Computed values

* Al3As2Sb (Imm2), -1% uniaxial strain along [010]: DFT (PBEsol) E<sub>strain</sub> 0.766 meV per atom, uniaxial stress (+ tensile, − compressive) -0.962 GPa
* TiTaRu<sub>2</sub> (No. 123), -2% biaxial strain in the (110) plane: DFT (PBEsol) volume 14.5 Å^3/atom
* ordered PbHf<sub>0.5</sub>Ti<sub>0.5</sub>O<sub>3</sub> (No. 160): WC ΔE<sub>f</sub> -2.59 eV per atom
* alpha-cristobalite SiO<sub>2</sub> (No. 92), +1.5% biaxial strain in the (001) plane: DFT (PBEsol) volume 15.5 Å^3/atom [experimental value: unstrained SiO2 (P41212): volume 14.40 Å³/atom (338 K, diffraction)]
* CaPb<sub>2</sub>TeO<sub>6</sub> (No. 225): MACE-MPA-0 (machine-learned potential) volume 14.8 Å^3/atom
* tetragonal Ruddlesden-Popper Sr<sub>3</sub>Hf<sub>2</sub>O<sub>7</sub>, +2.4% uniaxial strain along [110]: DFT-LDA calculated energy band gap 3.34 eV
* ordered AlTe<sub>0.5</sub>Se<sub>0.5</sub> (No. 160), on the lattice of Ga2TeSe: PBE+D3(BJ) (remark: without LO-TO splitting) maximum zone-center phonon frequency (no LO-TO splitting) 447 cm-1
* Al4Se3S (P3m1), on the lattice of Ga4Se3S: PBE+D3(BJ) (remark: without LO-TO splitting) maximum zone-center phonon frequency (no LO-TO splitting) 465 cm-1
* ordered Cd<sub>0.5</sub>Hg<sub>0.5</sub>S (No. 115), +6.75% shear strain between [110] and [001]: CHGNet 0.3.0+D3(BJ) (machine-learned potential) E<sub>strain</sub> 4.260 meV per atom, σ<sub>shear</sub> 0.697 GPa
* hcp Cu: DFT (PBE) (remark: doubtful) mass density 8.787 g cm⁻³ [experimental value: Cu (cubic, Fm-3m): density 8.92 g/cm³ (293 K)]
* TaWS<sub>4</sub>, nanosheet, +3% uniaxial strain along a shortest lattice vector: CHGNet 0.3.0 (machine-learned potential) E<sub>strain</sub> 5.200 meV per atom, in-plane uniaxial stress (+ tensile, − compressive) 1.703 N/m
* Ta<sub>2</sub>WTiO<sub>8</sub> (No. 6), on the lattice of V2WTiO8: PW91 N(E) within ~0.4 eV of E<sub>F</sub> 0.472 states/eV per atom